compound & symmetry & expt. & functional & average volume per atom [Å³ per atom] \\
\hline
NpSb & Fm-3m & volume = 30.58 Å³/atom (diffraction) & PET-OMat-S (machine-learned potential) & 31 \\
rhombohedral Mo$_{2}$Nb$_{2}$O$_{11}$ & R$\bar{3}$m & - & HSE06+D3 & 15 \\
tetragonal yttrium niobate & - & YNbO4 (C2/c): volume = 12.36 Å³/atom (diffraction) & DFT (PBEsol) & 12 \\
tetragonal AuCo$_{8}$ & I4/mmm & - & EAM (force field) & 12 \\
tetragonal Mg$_{2}$GeSiAs$_{4}$ & I$\bar{4}$ & - & MS1 & 24 \\
monoclinic Cr$_{3}$Mn$_{2}$RbS$_{8}$ & Cm & - & DFT (PBEsol) & 17 \\
monoclinic PdHf$_{5}$ & P2/m & - & DFT (PBEsol) & 20 \\
rhombohedral Pt$_{2}$V$_{3}$Nb$_{3}$ & R32 & - & DFT (PBEsol) & 15 \\